[HSE06] Zr2InZn6 [P6/mmm]: computed band gap = 0.00 eV
[PET-MAD-S 1.6 (machine-learned potential)] scheelite-type strontium molybdate, +1.5% biaxial strain parallel to (001): volume = 14.8 Å³/atom; vs experiment: unstrained SrMoO4 (I41/a): volume 14.55 Å³/atom (diffraction)
[HSE06] Cs2ThBr5I [I4mm], +0.8% uniaxial strain along [100]: volume = 44.2 Å³/atom
[RPA@r2SCAN] TiVW2 [F-43m]: energy of formation = -0.02 eV/atom
[SCAN+rVV10] MgHfN2 [P3m1]: volume = 12.2 Å³/atom
[HSE06] CuBO2 [C2/m]: lowest optical phonon at the zone centre (negative if imaginary) = 115.7 cm⁻¹
[PBEsol] MgZrZn [P4/nmm]: density of states within about 0.2 eV of the Fermi level = 0.565 states/eV per atom
[r2SCAN] Sn2HfSiO8 [C2/m] (remark: without LO-TO splitting): top optical phonon = 809 cm-1